[LDA] MgTe (space group F4̄3m): theoretical band gap = 2.4 eV [measured: band gap 3.6 eV]
[LMBJ] Al2CO (space group R-3m), +3% biaxial strain in the (11-20) plane, other dimensions held: theoretical band gap = 1.5 eV